Task: estimate the DFT (PBE) result for Pb3Se4Sr [#221].
Answer: mean atomic volume 30.3 Å³ per atom

Q: What does Vashishta (force field) give for wurtzite CSi (under 6 GPa pressure)?
A: The mean atomic volume is 9.9 Å³ per atom.
In the lab, CSi (P63mc) at ambient pressure shows a volume of 10.34 Å³/atom (diffraction).

Task: estimate the r2SCAN meta-GGA result for RhTa3 [#221].
Answer: mean atomic volume 17.1 Å³ per atom

Q: What does DFT (PBEsol) give for HfTi2NbN4 [P-6m2]?
A: The mean atomic volume is 10.1 Å³ per atom.

Task: estimate the DFT (PBE) result for rock-salt ZrN [Fm-3m].
Answer: mean atomic volume 12.2 Å³ per atom
When it is measured, the volume is 11.99 Å³/atom (diffraction).

Q: What does PET-OMAD-S (machine-learned potential) give for ScAuSi [F-43m]?
A: The mean atomic volume is 19.1 Å³ per atom.
In experiments on ScAuSi (P-6m2), the volume is 17.42 Å³/atom (diffraction).

Task: estimate the CHGNet 0.3.0+D3(BJ) (machine-learned potential) result for B3 BeTe (-1% [111] uniaxial strain).
Answer: mean atomic volume 21.7 Å³ per atom

Task: estimate the CHGNet 0.3.0 (machine-learned potential) result for antiperovskite InLa3N.
Answer: mean atomic volume 27.4 Å³ per atom
Experiment gives it a volume of 26.96 Å³/atom (diffraction).

Task: estimate the DFT (PBEsol) result for rhombohedral Al4C3 [#166].
Answer: mean atomic volume 11.5 Å³ per atom
Experimentally, Al4C3 (R-3m) has a volume of 11.42 Å³/atom (diffraction).

Q: What does MEAM (force field) give for face-centered cubic Pd (ε_biax = -3% in the (001) plane)?
A: The mean atomic volume is 14.5 Å³ per atom.
Experiment gives unstrained Pd (Fm-3m) a volume of 14.75 Å³/atom (diffraction).

Task: estimate the DFT (PBE) result for InAlN2 [R3m].
Answer: mean atomic volume 13.2 Å³ per atom

Q: What does GFN1-xTB (tight binding) give for N4NbTi3 [#65]?
A: The mean atomic volume is 8.5 Å³ per atom.

Task: estimate the DFT (PBE) result for AlB2-type B2V.
Answer: mean atomic volume 7.9 Å³ per atom
Measurements on B2V (P6/mmm) find a volume of 7.93 Å³/atom (295 K, diffraction).

Q: What does DFT (PBEsol) give for HNSr2 [#166] (+2.4% [11-20] uniaxial strain)?
A: The mean atomic volume is 19.4 Å³ per atom.

Task: estimate the MACE-MPA-0 (machine-learned potential) result for AlCoCu2 [P4mm].
Answer: mean atomic volume 11.9 Å³ per atom

Task: estimate the r2SCAN meta-GGA result for AlRh [#194].
Answer: mean atomic volume 13.9 Å³ per atom

Q: What does DFT (PBEsol) give for Au4Sc [#87]?
A: The mean atomic volume is 17.2 Å³ per atom.

Q: What does DFT (PBEsol) give for HgTe2Zn [#115]?
A: The mean atomic volume is 31.1 Å³ per atom.

Task: estimate the MACE-MPA-0 (machine-learned potential) result for CuAu-type GaInP2.
Answer: mean atomic volume 23.8 Å³ per atom

Task: estimate the BLYP result for A15 V3Pt [Pm-3n].
Answer: mean atomic volume 14.5 Å³ per atom
When V3Pt (Pm-3n) is measured, the volume is 13.95 Å³/atom (diffraction).

Task: estimate the optB88-vdW result for L12 Pt3Sn (under 3 GPa pressure).
Answer: mean atomic volume 16.9 Å³ per atom
Experiment gives Pt3Sn (Pm-3m) at ambient pressure a volume of 16.00 Å³/atom (diffraction).

Task: estimate the BKS (force field) result for β-cristobalite O2Si [#122] (ε_biax = -1.5% in the (110) plane).
Answer: mean atomic volume 16.4 Å³ per atom
Experimentally, unstrained O2Si (P3221) has a volume of 12.55 Å³/atom (diffraction).

Task: estimate the PET-MAD-S 1.6+D3(BJ) (machine-learned potential) result for rock salt SrTe [#225] (-1% [001] uniaxial strain).
Answer: mean atomic volume 36.4 Å³ per atom

Q: What does optB86b-vdW give for ZnTe [F-43m] (-1.2% biaxial strain in the (001) plane)?
A: The mean atomic volume is 28.5 Å³ per atom.
In the lab, unstrained ZnTe (F-43m) shows a volume of 28.08 Å³/atom (diffraction).